Computed values

rhombohedral MnZrF6 in #148 by r²SCAN+U+rVV10 → maximum local magnetic moment 4.27 μ_B, μ_0M 0.00 T, energy of the lowest non-ferromagnetic order relative to the ferromagnetic state -1 meV per magnetic atom
CuPd3O4 in Pmna by r²SCAN+U → maximum local magnetic moment 0.64 μ_B, μ_0M 0.00 T, energy of the lowest non-ferromagnetic order relative to the ferromagnetic state -32 meV per magnetic atom
monoclinic CaMnSiS4 in #4 by r²SCAN → maximum local magnetic moment 4.30 μ_B, μ_0M 0.00 T, energy of the lowest non-ferromagnetic order relative to the ferromagnetic state -23.5 meV per magnetic atom
PbBiNiVO6 in R3 by r²SCAN+U → maximum local magnetic moment 1.68 μ_B, μ_0M 0.00 T, energy of the lowest non-ferromagnetic order relative to the ferromagnetic state -2 meV per magnetic atom
triclinic SrMn(CO3)2 in #2 by r²SCAN+U → maximum local magnetic moment 4.27 μ_B, μ_0M 0.00 T, energy of the lowest non-ferromagnetic order relative to the ferromagnetic state -4 meV per magnetic atom
rhombohedral LiCrGe2O6 in #148 by r²SCAN+U → maximum local magnetic moment 2.46 μ_B, μ_0M 0.00 T, energy of the lowest non-ferromagnetic order relative to the ferromagnetic state -9 meV per magnetic atom; vs experiment: LiCrGe2O6 (monoclinic pyroxene, low-temperature, P21/c): ordered moment 2.33 μB (powder, for Cr, neutron diffraction)
hexagonal TiCuSn in #186 by r²SCAN+rVV10 (remark: the magnetic order is undecided) → maximum local magnetic moment 0.30 μ_B, μ_0M 0.00 T, modulus of the electron spin polarization P(E_F) 0.00 %, energy of the lowest non-ferromagnetic order relative to the ferromagnetic state -1 meV per magnetic atom
MnPdO4 in P2/m by r²SCAN+U → maximum local magnetic moment 2.57 μ_B, μ_0M 0.00 T, energy of the lowest non-ferromagnetic order relative to the ferromagnetic state -5 meV per magnetic atom
orthorhombic Na2MgMnF6 in #33 by r²SCAN+U → maximum local magnetic moment 4.24 μ_B, μ_0M 0.00 T, energy of the lowest non-ferromagnetic order relative to the ferromagnetic state -9 meV per magnetic atom
tetragonal Li2NiSnO4 in #91 by r²SCAN+U → maximum local magnetic moment 1.69 μ_B, μ_0M 0.00 T, energy of the lowest non-ferromagnetic order relative to the ferromagnetic state -2 meV per magnetic atom
tetragonal ThNpO4 in #123 by r²SCAN+U (remark: the magnetic order is undecided) → maximum local magnetic moment 2.70 μ_B, μ_0M 0.42 T, energy of the lowest non-ferromagnetic order relative to the ferromagnetic state 0.0 meV per magnetic atom
trigonal CaMn2N2 in #164 by r²SCAN → maximum local magnetic moment 3.45 μ_B, μ_0M 0.00 T, energy of the lowest non-ferromagnetic order relative to the ferromagnetic state -462 meV per magnetic atom